DFT results

compound  space group  system  theory  calculated VBM–CBM gap [eV]  measured
MnTaMoIr  P4̄3m  -  PBEsol+DMFT  0.0  -
Mn₆CN₂  P3̄1m  -  HSE06  0.0  -
cadmium zirconate  R3̄  under 6 GPa  PBEsol  3.4  -
ordered Ba₀.₅Ca₀.₅TiO₃  Cm  at the lattice parameters of BaSrTi₂O₆  HSEsol  3.6  -
ordered Na₀.₅Li₀.₅ScS₂  P3m1  (0001) biaxial strain, ε = -4.5%  HSE06  2.0  -
C7H7ClO4  P-1  at 2 GPa  M06-SX  3.8  -
IrCo₅Ag₂  Amm2  -  PBEsol  0.0  -
Ba₂IrO₆  Fm3̄m  (110) biaxial strain, ε = +3%  TM  0.0  -
C₁₀H₁₀Br₂N₂Pd  C2/m  -  mBEEF  2.5  -
ordered Mg₀.₅Cd₀.₅S₀.₇₅Se₀.₂₅  C2  -  SCAN+rVV10  2.2  -
TiWNiAl₅  P2  +1.5% uniaxial strain parallel to [010]  r2SCAN  0.0  -
C₄H₁₀N₂O₄  P2₁2₁2₁  (001) biaxial strain, ε = -0.5%  r2SCAN+D3(BJ)  5.3  unstrained C4H10N2O4 (P212121): optical gap 5.1 eV (single crystal, UV-vis absorbance and diffuse reflectance edge)
carbon dioxide  P4₂/mnm  -  GW (G₀W₀@r2SCAN)  10.8  -
In₂AlAs₃  I4/mmm  -  HISS+SOC  0.0  -
Cu2ZnSiO4  C2/m  -  GAM  1.2  -
uranium digermanide  Cmmm  ε_biax = +4.5% in the (100) plane, all other strains zero  LDA  0.0  unstrained UGe2 (orthorhombic, Cmmm): band gap 0 eV (a metal, no gap)